Computed values

alpha-beryllium chloride (space group Ibam, No. 72) | PET-OMAD-S+D3(BJ) (machine-learned potential) | cell volume per atom 20.8 Å³ per atom; vs measured: volume 22.58 Å³/atom (diffraction)
monoclinic Nb7MoN8 (space group P2/m, No. 10) | DFT-PBEsol | cell volume per atom 10.4 Å³ per atom
orthorhombic GeSi5 (space group Imm2, No. 44), +3% uniaxial strain along [001] | revPBE | cell volume per atom 21.6 Å³ per atom
trigonal ordered Ge0.5Si0.5O2 (space group P312, No. 149) | MACE-MPA-0 (machine-learned potential) | cell volume per atom 17.2 Å³ per atom
spinel zinc gallate (space group Fd-3m, No. 227) | DFT-PBEsol | cell volume per atom 10.4 Å³ per atom
orthorhombic MgYGe (space group Cmcm, No. 63) | DFT-PBE | cell volume per atom 22.6 Å³ per atom
rhombohedral ordered Hg0.5Cd0.5S0.5Te0.5 (space group R3m, No. 160) | Stillinger-Weber (force field) | cell volume per atom 29.0 Å³ per atom
rhombohedral bismuth (space group R-3m, No. 166) | DFT-PBEsol | cell volume per atom 34.4 Å³ per atom; vs measured: volume 35.38 Å³/atom (diffraction)
CrSi2 (space group I4/mmm) | DFT-r2SCAN | cell volume per atom 11.6 Å³ per atom; vs measured: CrSi2 (P6422): volume 12.02 Å³/atom (diffraction)
FeSi-type RuSi (space group P213) | AM05 | cell volume per atom 12.9 Å³ per atom
rhombohedral Zn6CdO7 (space group R3m, No. 160) | DFT-PBEsol | cell volume per atom 12.3 Å³ per atom
rock-salt VN (space group Fm-3m) | DFT-r2SCAN | cell volume per atom 8.7 Å³ per atom; vs measured: volume 8.79 Å³/atom (diffraction)
orthorhombic SnTiBa2O6 (space group Amm2, No. 38) | LDA+U | cell volume per atom 13.1 Å³ per atom
rhombohedral Sn2NaAs2 (space group R-3m, No. 166), -0.75% biaxial strain in the (0001) plane | PET-OMAD-S (machine-learned potential) | cell volume per atom 25.3 Å³ per atom; vs measured: unstrained Sn2NaAs2 (R-3m): volume 25.55 Å³/atom (diffraction)
orthorhombic NiPdPtFe (space group Cmmm, No. 65), +0.75% biaxial strain in the (001) plane | EAM (force field) | cell volume per atom 12.9 Å³ per atom
monoclinic PtHfSe4 (space group P2/m, No. 10), +1% uniaxial strain along [001] | MACE-MPA-0+D3(BJ) (machine-learned potential) | cell volume per atom 22.8 Å³ per atom